C6H6AgNO2 (P21/c): theory against experiment

### Volume
| source | value | notes |
|---|---|---|
| r²SCAN+rVV10 | 9.67 Å³/atom | calculated |
| lab | 10.20 Å³/atom | 150 K, diffraction |